Calculated properties

At the MACE-MPA-0 (machine-learned potential) level, zirconium indium selenide (Zr$_2$InSe$_4$) (P2/m) shows a bulk modulus of 28 GPa.
According to r2SCAN meta-GGA, Cu7Cd (Fm-3m) (+0.75% uniaxial strain along [001]) has a crystallographic density D$_x$ of 9.180 g/cm3, a mean NN distance of 2.603 Å, a shortest Cd nearest-neighbour distance of 2.603 Å, a longest center-to-vertex distance in the Cd coordination polyhedron of 2.617 Å and an average transverse strain of -0.290 %.
According to r2SCAN meta-GGA, ordered Si$_{0.375}$Ge$_{0.625}$O$_2$ (P1) (at 3 GPa) (remark: doubtful) has a direction-averaged hole mass m$_h$ (harmonic mean) of 3.948 m_0.
At the DFT-LDA level, W3SnSe8 (P-6m2) (remark: doubtful: it includes the strain energy of another functional's geometry) shows a formation enthalpy of -0.40 eV atom⁻¹.
According to r2SCAN meta-GGA, Ru$_5$Cu$_2$Ni intermetallic (R$\bar{3}$m) (remark: doubtful: it includes the strain energy of another functional's geometry) has a formation enthalpy of 0.40 eV atom⁻¹.
According to r2SCAN meta-GGA, Zn$_4$S$_2$SeTe (P3m1) has a mean atomic volume of 22.5 Å³/atom.
According to BEEF-vdW, Sc$_4$FePt intermetallic (P4/mmm) has a formation enthalpy of -0.42 eV atom⁻¹.
According to optB88-vdW, TaNb$_3$AsP$_3$ (Cm) has a density of electronic states g(E) within roughly 0.2 eV on either side of the Fermi level of 0.145 states/eV per atom.
According to GGA-PBEsol, SbGaO3 (Pm-3m) (remark: without LO-TO splitting) has a maximum zone-center phonon frequency (no LO-TO splitting) of 699 cm-1.
According to r2SCAN meta-GGA, Cs$_2$ZnSnTeSe$_3$ (Cm) has a CBM effective mass of 0.58 m_0.
At the r2SCAN meta-GGA level, Ba$_2$Cu$_4$Sn$_3$Bi intermetallic (P$\bar{4}$m2) (-2% biaxial strain in the (100) plane) (remark: doubtful) shows a density of electronic states g(E) within roughly 0.2 eV on either side of the Fermi level of 0.515 states/eV per atom.
According to DFT-LDA, Hf6NiGa2 (P-62m) (-1.5% uniaxial strain along [0001], other dimensions held) has a density of electronic states g(E) within roughly 0.2 eV on either side of the Fermi level of 1.043 states/eV per atom.
At the RPA@r2SCAN level, KTlC$_2$O$_6$ (R$\bar{3}$) shows a formation enthalpy of -1.42 eV atom⁻¹.
According to DFT-LDA, strontium bismuth sulfide (SrBi$_2$S$_4$) (R3m) (remark: doubtful: it includes the strain energy of another functional's geometry) has a formation enthalpy of -0.85 eV atom⁻¹.
According to GGA-PBEsol, Ag$_2$Pt$_2$Ga intermetallic (Immm) has a mean atomic volume of 16.9 Å³/atom.
At the GGA-PBEsol level, AgZn$_5$ intermetallic (Cmmm) (-1.2% biaxial strain in the (001) plane) (remark: doubtful) shows an energy difference ΔE with respect to the unstrained lattice of 2.373 meV atom⁻¹.
According to r2SCAN-L, Pd5Ag2As (I4/mmm) (-2.25% biaxial strain in the (110) plane, other dimensions held) has a density of electronic states g(E) within roughly 0.2 eV on either side of the Fermi level of 0.460 states/eV per atom.
At the MACE-MPA-0 (machine-learned potential) level, MoGa (Pm-3m) shows a formation enthalpy of 0.15 eV atom⁻¹.
According to HSE06 hybrid DFT, Al$_2$Ge$_2$O$_7$ (P4$_3$2$_1$2) has a calculated minimum direct band gap of 5.162 eV.
According to PET-OMat-S (machine-learned potential), Ni$_2$AuZn intermetallic (I4/mmm) (-2.25% biaxial strain in the (001) plane) has a mean atomic volume of 13.1 Å³/atom.
According to GGA-PBEsol, ordered NiS$_{0.5}$Se$_{0.5}$ (P$\bar{4}$m2) (on the lattice of Pt2SSe) has a density of electronic states g(E) within roughly 0.2 eV on either side of the Fermi level of 0.968 states/eV per atom, an avg. Fermi velocity v$_F$ of 1.438 10⁵ m/s and a spin polarization near the Fermi level of -14.79 %.
At the r2SCAN meta-GGA level, Sn2Cd3Se3Te2 (R-3m) shows a mean atomic volume of 26.8 Å³/atom.
At the r2SCAN+D3(BJ) level, Nb$_2$Hf$_2$S$_7$Te (Pm) shows a formation enthalpy of -1.32 eV atom⁻¹.
At the PBEsol+DMFT level, strontium copper oxide (SrCu$_2$O$_3$) (Pmmn) (+1.6% biaxial strain in the (010) plane) shows a calculated band gap of 1.04 eV.
According to GGA-PBEsol, Ag6AsPS6 (R3) has a mean atomic volume of 20.3 Å³/atom.
According to mBEEF, lead tantalum oxide (PbTa$_2$O$_6$) (Pmma) has a calculated band gap of 2.74 eV.
At the r2SCAN meta-GGA level, HfTa2VO8 (C222) shows a net magnetic moment μ of 0.23 μB/atom.
According to HSE06 hybrid DFT, FeSeO$_4$ (Cmcm) (remark: not the ground state; doubtful: it relaxed to a cell whose proportions differ from the given one's by over 8%) has a calculated band gap of 0.00 eV.
According to AM05, rubidium niobium chloride (Rb$_2$NbCl$_6$) (Fm$\bar{3}$m) has a formation enthalpy of -1.78 eV atom⁻¹. Measurements on Rb2NbCl6 (Fm-3m) find a formation enthalpy of -1619 kJ/mol, or -1.864 eV/atom.
According to DFT-LDA, Ta$_3$Zr$_3$VBi$_2$ intermetallic (P$\bar{6}$2m) (remark: doubtful: it includes the strain energy of another functional's geometry) has a formation enthalpy of -0.08 eV atom⁻¹.
According to r2SCAN+rVV10, zincblende CuCl (F$\bar{4}$3m) has a mean atomic volume of 18.9 Å³/atom. As measured, it has a volume of 19.90 Å³/atom (diffraction).
At the GGA-PBEsol level, NbCu$_2$ intermetallic (Fd$\bar{3}$m) shows a mean atomic volume of 13.3 Å³/atom.